r2SCAN+rVV10 run on orthorhombic IrMg₂Gd (space group Cmcm, No. 63) finished: mean atomic volume = 21.4 Å^3/atom
r2SCAN+rVV10 run on orthorhombic Ac₄GeTe₃ (space group Cmmm, No. 65) finished: mean atomic volume = 36.9 Å^3/atom
r2SCAN run on Cs2RuO4 (space group Pnma) finished: mean atomic volume = 22.6 Å^3/atom
r2SCAN run on alpha-zinc phosphide (space group P4₂/nmc, No. 137), non-spin-polarized finished: mean atomic volume = 18.3 Å^3/atom; vs lab value: Zn3P2 (P42/nmc): volume = 18.59 Å³/atom (diffraction)
r2SCAN+rVV10 run on triclinic Cd₁₂CrAs₂₃ (space group P1, No. 1) finished: mean atomic volume = 24.8 Å^3/atom
r2SCAN run on tetragonal GaZn₂AgS₄ (space group I4̄, No. 82) finished: mean atomic volume = 20.5 Å^3/atom
r2SCAN run on monoclinic InYS₃ (space group P2₁/m, No. 11) finished: mean atomic volume = 27.8 Å^3/atom
r2SCANh run on rhombohedral Ga₁₅Zn₈BO₃₂ (space group R3̄m, No. 166) finished: mean atomic volume = 10.0 Å^3/atom